[MS2] monoclinic InCdS2Cl (P2/m): calculated electronic band gap = 1.02 eV
[r²SCAN] SnGeO2 (P4/nmm), -1.5% biaxial strain in the (001) plane: calculated electronic band gap = 0.85 eV
[GGA-PBE] zinc-blende GaP (F-43m), -1.2% biaxial strain in the (001) plane: calculated electronic band gap = 1.52 eV; vs lab value: unstrained GaP (cubic, F-43m): band gap 2.26 eV (300 K)
[PBE+D3(BJ)] AuAg2Sn3 (Fmm2), -3% uniaxial strain along [100], other dimensions held: calculated electronic band gap = 0.00 eV
[GW (G₀W₀@PBE)] TiSnS4 (P-3m1), -1.6% biaxial strain in the (0001) plane: calculated electronic band gap = 1.03 eV
[PBEsol0] trigonal Sc2Ge2O5 (P-3m1): calculated electronic band gap = 2.35 eV
[r²SCAN] B2 ZnY (Pm-3m), (111) in-plane biaxial strain of +1%: calculated electronic band gap = 0.00 eV; vs lab value: unstrained ZnY (Pm-3m): band gap 0 eV (a metal, no gap)
[GGA-PBEsol] tetragonal TaRuBa2O6 (P4/mmm), under biaxial strain of +3% in the (001) plane, other dimensions fixed: calculated electronic band gap = 0.00 eV
[r²SCAN] 4H-germanium (P6_3/mmc), (0001) in-plane biaxial strain of +1% (remark: doubtful: so small a gap may close between the k-points): calculated electronic band gap = 0.09 eV
[GGA-PBEsol] In4AlP5 (Cm), -2.25% uniaxial strain along [010]: calculated electronic band gap = 0.89 eV; vs lab value: Al0.2In0.8P (P63mc): band gap 1.8 eV (nanostructure, 300 K, broad cathodoluminescence peak assigned to the shell)
[GGA-PBE] rutile vanadium(IV) oxide (P4_2/mnm), spins antiparallel between neighbouring (110) planes: calculated electronic band gap = 0.00 eV; vs lab value: VO2 (monoclinic M1, P21/c): band gap 0.6 eV
[r²SCAN] trigonal WSiC2 (P3m1), -1.5% [11-20] uniaxial strain, lateral dimensions fixed: calculated electronic band gap = 0.00 eV
[HSE06@PBE] triclinic Al2Li2SiGe3O12 (P1), -0.8% axial strain in the [100] direction: calculated electronic band gap = 5.49 eV
[HSE06@PBE] trigonal PtSnS4 (P3m1), -2.4% [11-20] uniaxial strain, lateral dimensions fixed: calculated electronic band gap = 1.38 eV
[HSE06@PBE] tetragonal barium aluminum tantalate (Ba2AlTaO6) (P4/mmm), under biaxial strain of +2% in the (100) plane, other dimensions fixed: calculated electronic band gap = 2.86 eV
[HSEsol] SrTiO3 (Amm2), +2% biaxial strain in the (010) plane: calculated electronic band gap = 3.51 eV; vs lab value: unstrained SrTiO3 (cubic perovskite, Pm-3m): band gap 3.2 eV
[WC] orthorhombic VMo (Cmmm): calculated electronic band gap = 0.00 eV
[HSE] trigonal Re2CaBaH18 (P-3m1), +2.4% axial strain in the [0001] direction: calculated electronic band gap = 4.69 eV
[HSE] tetragonal strontium hafnium oxide (SrHfO3) (P4mm): calculated electronic band gap = 5.32 eV; vs lab value: SrHfO3 (cubic perovskite, Pm-3m): band gap 6.1 eV
[B3LYP] orthorhombic GaCd2AgS4 (Pmn2_1): calculated electronic band gap = 2.54 eV; vs lab value: optical gap 2.15 eV (orthorhombic, 300 K)
[GGA-PBEsol] trigonal Ga3Sc2YN6 (P3m1): calculated electronic band gap = 0.69 eV
[GGA-PBEsol] tetragonal magnesium chromate(VI) (MgCrO4) (I4_1/amd): calculated electronic band gap = 1.97 eV
[GW (G₀W₀@PBE)] monoclinic Al4P3As (Cm), under biaxial strain of +3.6% in the (001) plane, other dimensions fixed: calculated electronic band gap = 2.13 eV
[HSE06@PBE] trigonal Zn2Mg2S3Se (P3m1): calculated electronic band gap = 2.77 eV
[PBE+D3(BJ)] trigonal Ga4Se3S (P3m1), (0001) in-plane biaxial strain of -2%: calculated electronic band gap = 1.31 eV
[LDA] monoclinic NbLaBa2O6 (C2/m): calculated electronic band gap = 3.10 eV
[rev-vdW-DF2] trigonal TiSi3C4 (P3m1): calculated electronic band gap = 0.99 eV
[r²SCAN] hexagonal CuNiIr2 (P-6m2), in the Co2NiCu lattice: calculated electronic band gap = 0.00 eV
[HSE06@PBE] trigonal MgI2O6 (P3): calculated electronic band gap = 4.59 eV
[GGA-PBE] potassium iodide (KI), freestanding sheet, in the TlI lattice: calculated electronic band gap = 4.16 eV
[HSE06@PBE] monoclinic Bi2InTlF8 (Cm): calculated electronic band gap = 4.26 eV
[revPBE+D3(BJ)] tetragonal Ge2SiC (P-4m2), (001) in-plane biaxial strain of -1%: calculated electronic band gap = 0.00 eV